Sn4PbTe5 (space group I4)
functional: PBEsol
remark: without LO-TO splitting
highest optical phonon frequency at Γ: 107 1/cm

MgCdZn3S5 (space group R3m)
functional: r²SCAN
remark: without LO-TO splitting
highest optical phonon frequency at Γ: 398 1/cm

Sn2SiS2Se4 (space group P3m1), at 2 GPa
functional: HSE06+D3
remark: without LO-TO splitting
highest optical phonon frequency at Γ: 474 1/cm

Ru2AlSi (space group Fm-3m), +1% [110] uniaxial strain
functional: r²SCAN
remark: without LO-TO splitting
highest optical phonon frequency at Γ: 359 1/cm

Pb2Sn2Se2TeS (space group Cm), +1.6% uniaxial strain along [010]
functional: PBEsol
remark: doubtful: this method may have relaxed the cell to another structure than the given one; without LO-TO splitting
highest optical phonon frequency at Γ: 166 1/cm

Mg4SnSb (space group P4/mmm)
functional: MACE-MPA-0 (machine-learned potential)
remark: without LO-TO splitting
highest optical phonon frequency at Γ: 229 1/cm

AlB2-type CrB2 (space group P6/mmm), (11-20) in-plane biaxial strain of +1.5%
functional: r²SCAN
remark: without LO-TO splitting
highest optical phonon frequency at Γ: 886 1/cm

Pb3GeO (space group Imma)
functional: r²SCAN
remark: without LO-TO splitting
highest optical phonon frequency at Γ: 289 1/cm

ordered Sc0.5In0.5N (space group R-3m)
functional: r²SCAN
remark: without LO-TO splitting
highest optical phonon frequency at Γ: 598 1/cm

HfSn2O6 (space group P-31m), +2.4% uniaxial strain along [0001]
functional: LC-ωPBE
remark: without LO-TO splitting
highest optical phonon frequency at Γ: 751 1/cm

Ag2HgGeS4 (space group I-42m), (001) in-plane biaxial strain of -1%
functional: PET-OMAD-S (machine-learned potential)
remark: without LO-TO splitting
highest optical phonon frequency at Γ: 366 1/cm

LiGaS2 (space group P-4m2)
functional: PBEsol
remark: without LO-TO splitting
highest optical phonon frequency at Γ: 408 1/cm

AuSbSe2 (space group R-3m)
functional: PBEsol
remark: without LO-TO splitting
highest optical phonon frequency at Γ: 257 1/cm

HgPbS2 (space group P-4m2)
functional: PET-OMAD-S (machine-learned potential)
remark: without LO-TO splitting
highest optical phonon frequency at Γ: 247 1/cm

TiAgB (space group Cmcm), (100) in-plane biaxial strain of -1.2%
functional: PBEsol
remark: without LO-TO splitting
highest optical phonon frequency at Γ: 887 1/cm

Ba5Sb2OS (space group P4/mmm)
functional: AM05
remark: without LO-TO splitting
highest optical phonon frequency at Γ: 256 1/cm

PtAuAg2 (space group R3m)
functional: EAM (force field)
remark: without LO-TO splitting
highest optical phonon frequency at Γ: 165 1/cm

ZnTe (space group P6422)
functional: SevenNet-0+D3(BJ) (machine-learned potential)
remark: without LO-TO splitting
highest optical phonon frequency at Γ: 179 1/cm
lab value: ZnTe (F-43m): highest zone-centre phonon 176.8 cm⁻¹ (inelastic neutron scattering at room temperature)

ScRhPt2 (space group P4/mmm), -2% [100] uniaxial strain
functional: PBEsol
remark: without LO-TO splitting
highest optical phonon frequency at Γ: 247 1/cm

MgCdZn2S4 (space group R3m), -1.2% [11-20] uniaxial strain
functional: PBEsol
remark: without LO-TO splitting
highest optical phonon frequency at Γ: 379 1/cm

HfS3 (space group P21/m)
functional: rVV10
remark: without LO-TO splitting
highest optical phonon frequency at Γ: 491 1/cm
lab value: highest zone-centre phonon 524 cm⁻¹ (monoclinic P2_1/m, single crystal, 300 K, Raman)

Ti3Zn (space group P63/mmc)
functional: PBEsol
remark: without LO-TO splitting
highest optical phonon frequency at Γ: 280 1/cm

CsRbSbF5 (space group Amm2), (100) in-plane biaxial strain of +1.6%
functional: r²SCAN
remark: without LO-TO splitting
highest optical phonon frequency at Γ: 536 1/cm

HgNi (space group Pm-3m)
functional: HISS
remark: without LO-TO splitting
highest optical phonon frequency at Γ: 185 1/cm